monoclinic CaPbSr2Te4 (P2/m, #10); HLE16; calculated band gap: 2.79 eV
monoclinic S2Se4Sn2Zr (C2/m, #12); r²SCAN+D3(BJ); calculated band gap: 0.54 eV
orthorhombic O2SnSr (Pmmn, #59); GGA-PBEsol; calculated band gap: 1.15 eV
cubic CRh3Sc (Pm-3m, #221); HSE03; calculated band gap: 0.00 eV
tetragonal Cd3Mg2Se5 (I-4m2, #119); OFR2; calculated band gap: 1.50 eV
tetragonal MgO4Zn3 (I-42m, #121); evGW@r²SCAN; calculated band gap: 4.15 eV; vs lab value: MgO4Zn3 (alloy, P63mc): band gap 3.83 eV (film, optical absorption)
orthorhombic Ge3PdSr (Fmm2, #42); r²SCAN; calculated band gap: 0.00 eV; vs lab value: Ge3PdSr (BaNiSn3 type, I4mm): band gap 0 eV (a metal, no gap)
monoclinic BiMn2Se (C2/m, #12); HSE; calculated band gap: 0.00 eV
rhombohedral CoRh3S8 (R-3m, #166); PBEsol+DMFT; calculated band gap: 0.00 eV
ZrNi4Ag (F-43m), +1.2% biaxial strain in the (001) plane; PBEsol+DMFT; calculated band gap: 0.00 eV
orthorhombic Nb3Sn2Ta (Amm2, #38); optB86b-vdW; calculated band gap: 0.00 eV
trigonal NbP2Sb2Ti3 (P3m1, #156), uniaxial [0001] strain of +3%; HSE; calculated band gap: 0.00 eV